Formula & Symmetry & System & measured & Method & Remark & Result \\
\hline
CuZr & Cmcm & - & - & AM05 & - & formation energy -0.1 eV per atom \\
dimercury difluoride & I4/mmm & - & density = 8.73 g/cm³, a = 3.66, c = 10.9 Å (calomel type (D3_1)) & r2SCAN+D3(BJ) & - & theoretical density 10.11 g/cc; mean NN distance 2.177 Å; cell length a 3.609 Å; c 11.07 Å; average first-shell bond length around the F site 2.177 Å \\
CSW & C2/m & - & - & PET-MAD-S 1.6 (machine-learned potential) & - & formation energy 0.2 eV per atom \\
alpha-quartz germanium(IV) oxide & - & - & band gap = 6.6 eV (hexagonal, quartz type) & GW (G0W0@PBEsol) & - & calculated E_g^dir 5.800 eV \\
hafnium(IV) silicate & P2 & - & - & DFT (PBEsol) & - & conduction-band effective mass 0.59 m_e \\
rock-salt HgSe & Fm-3m & - & HgSe (F-43m): density = 8.25 g/cm³ (300 K) & DFT (PBEsol) & - & theoretical density 10.13 g/cc; mean NN distance 2.841 Å; cell length a 5.681 Å; minimum pair distance r_min around Hg sites 2.841 Å \\
BAs & - & sheet & - & DFT (PBE) & - & calculated E_g^dir 0.755 eV \\
CdZn3O4 & Cm & -1% uniaxial strain along [100] & - & PBE+D3(BJ) & - & directionally averaged hole effective mass (harmonic mean) 0.315 m_e \\
AgCu₂Sn & Pmm2 & - & - & LAK & doubtful: it includes the strain energy of another functional's geometry & formation energy 0.2 eV per atom \\
ClF₃Sr₂ & R3m & - & - & DFT (PBEsol) & - & conduction-band effective mass 0.49 m_e \\
boron nitride & Fmm2 & - & BN (hexagonal layered, P63/mmc): smallest direct gap = 6.36 eV (film, 300 K, photocurrent excitation spectroscopy) & non-SCC DFTB+LJ (tight binding) & - & calculated E_g^dir 3.849 eV \\
CuO₆Pb₂Tl₂ & I4/mmm & at p = 2.5 GPa & - & r2SCAN meta-GGA & - & DOS within ~0.4 eV of E_F 0.094 states/eV per atom \\
Ba2HfNbO6 & P4/mmm & +6.75% shear strain between [001] and [110] & - & AM05 & - & DOS within ~0.2 eV of E_F 0.213 states/eV per atom \\
dibismuth tritelluride & - & two-dimensional crystal & - & HSE06@PBE & - & ionization potential 5.6 eV \\
HfO₄Sn & Cmmm & - & - & PET-OMat-S (machine-learned potential) & - & average volume per atom 13 Å3/atom \\
GeTiO3 & Pm-3m & - & - & B3LYP & - & calculated band-gap energy 3.6 eV \\
GeSi₃TiV & C2 & ε_[100] = -1.2%, uniaxial & - & DFT (PBE) & - & distance from Ti to its farthest first-shell neighbor 2.809 Å; mean transverse strain ε_trans 0.197 % \\
HfSe₂Te₂Ti & - & two-dimensional crystal, with the lattice vectors of HfZrSe₂Te₂ & - & r2SCAN meta-GGA & doubtful & DOS within ~0.2 eV of E_F 0.161 states/eV per atom \\
GeHfO4 & Cmmm & - & - & GLLB-SC & - & calculated E_g^dir 3.639 eV \\
Bi₂Co₂O₇Rb₂ & C2/m & - & - & r2SCAN meta-GGA & - & max. atomic spin moment m_s 2.870 μ_B \\
NiPtTe₂ & R3m & - & - & MACE-MPA-0 (machine-learned potential) & doubtful: it includes the strain energy of another functional's geometry & formation energy -0.2 eV per atom \\
LiH2N & I-4 & at 2 GPa & - & r2SCAN+rVV10 & - & directionally averaged hole effective mass (harmonic mean) 3.993 m_e \\
AlGa₅Sb₆ & Cm & - & - & DFT (PBE) & - & formation energy -0.2 eV per atom \\
CGe₅ & I-4m2 & - & - & DFT-LDA & - & DOS within ~0.2 eV of E_F 0.105 states/eV per atom \\
YScAlInN4 & Cm & -2.4% uniaxial strain along [001] & - & DFT (PBE) & - & directionally averaged hole effective mass (harmonic mean) 0.626 m_e; strain energy 2.738 meV atom⁻¹; tension-positive uniaxial stress -2.829 GPa \\
Li2Mn3VO8 & C2/m & - & - & DFT (PBE) & - & average volume per atom 10 Å3/atom \\
ScMn2AlC & P4/mmm & no spin & - & DFT-LDA & - & average volume per atom 12 Å3/atom \\
Mo₂S₃Se & Pmm2 & - & - & PBE+D3(BJ) & - & cell length a 3.180 Å; b-axis length 12.27 Å; c 5.503 Å; theoretical density 5.677 g/cc; mean NN distance 2.419 Å; d_min(Mo–first shell) 2.390 Å \\
MgO₆Zn₅ & Cm & (001) in-plane biaxial strain of +0.8% & - & rigid-ion Morse (force field) & - & strain energy 0.761 meV atom⁻¹; half-trace of the in-plane stress tensor (compression negative) 1.297 GPa \\
GeN₈Si₅ & I-4 & +2% biaxial strain in (110), no Poisson relaxation & - & DFT-LDA & - & calculated band-gap energy 3.3 eV \\
Co₂NiSi₆ & Cmcm & - & - & DFT (PBEsol) & - & formation energy -0.6 eV per atom \\
trigermanium tetranitride & P31c & - & - & AM05 & - & calculated band-gap energy 2.0 eV \\